Calculated properties

1. AlB3As4 (P-43m), -3% biaxial strain in the (001) plane: HSE06 hybrid DFT (remark: doubtful: it includes the strain energy of another functional's geometry) energy relative to the unstrained cell 29.89 meV/atom
2. InBSb2 (R3): PBE+D3(BJ) energy of formation 0.39 eV/atom
3. Pb₂AsTaO₆ (No. 38): HSE06@PBE computed smallest direct gap 2.341 eV
4. Cs₂LiGaH₄F₂ (No. 12), +2% uniaxial strain parallel to [001]: DFT (PBEsol) (remark: doubtful) hole mass (harmonic mean over directions) 0.965 m_e
5. Ba₂ScNbO₆ (No. 123), (001) plane strained biaxially by -3%: PET-OMat-S (machine-learned potential) energy relative to the unstrained cell 27.08 meV/atom, mean in-plane stress, positive in tension -10.56 GPa
6. InGaN₂ (No. 156): GFN1-xTB (tight binding) volume 15.0 Å³/atom
7. WNbCo₆ (No. 123): r²SCAN+rVV10 density of states within about 0.2 eV of the Fermi level 0.864 states/eV per atom
8. quartz (SiO₂) (No. 154): non-SCC DFTB (tight binding) volume 12.3 Å³/atom; vs lab value: volume = 12.55 Å³/atom (diffraction)
9. PtCo₃GeS₂ (No. 166): DFT (PBEsol) net moment 0.37 μB/atom
10. TlGaS2 (P-6m2): PBE+D3(BJ) (remark: without LO-TO splitting) top optical phonon 321 cm-1
11. In₃GaO₆ (No. 146): DFT (PBEsol) lattice constant a 5.392 Å, lattice constant c 14.23 Å, density 7.092 g/cm³, mean distance to the nearest neighbour 2.050 Å, shortest distance from O to its first shell of neighbours 1.973 Å, longest distance from O to its first shell of neighbours 2.277 Å
12. berlinite (AlPO₄): SevenNet-l3i5 (machine-learned potential) volume 13.8 Å³/atom; vs lab value: volume = 12.88 Å³/atom (298 K, diffraction)
13. Zn₂AsBr (No. 160): DFT-LDA elastic constant C44 9.20 GPa
14. MnO (No. 119): DFT (PBEsol) (remark: doubtful) density of states within about 0.4 eV of the Fermi level 0.059 states/eV per atom
15. Si₅C₄Ge (No. 160), at a pressure of 5 GPa: revTPSS density of states within about 0.2 eV of the Fermi level 0.229 states/eV per atom
16. PtCuAl (No. 107), at a pressure of 3 GPa: DFT (PBEsol) volume 13.2 Å³/atom
17. GeSe, sheet, isotropic in-plane strain of -1%: DFT (PBEsol) computed smallest direct gap 0.765 eV
18. NbMo₃ (No. 65), +2% uniaxial strain parallel to [010]: PET-OMat-S (machine-learned potential) energy relative to the unstrained cell 4.419 meV/atom, uniaxial stress, positive in tension 4.320 GPa
19. NaPdGa₈ (No. 12): DFT (PBEsol) energy of formation -0.16 eV/atom
20. TiWO4 (Cmmm), on the lattice of TiVO4: DFT (PBE) density of states within about 0.2 eV of the Fermi level 0.618 states/eV per atom
21. TiCrN (No. 156): r2SCAN meta-GGA mean Fermi velocity 3.663 10⁵ m/s
22. Ti₂Nb₃Mo₃ (No. 25): DFT (PBE) volume 16.7 Å³/atom
23. Pd₇Ga₃ (No. 12): DFT (PBE) volume 15.1 Å³/atom
24. YHfRu₂ (No. 123), (001) plane strained biaxially by -3.6%: DFT (PBE) strain normal to the (001) plane 2.919 %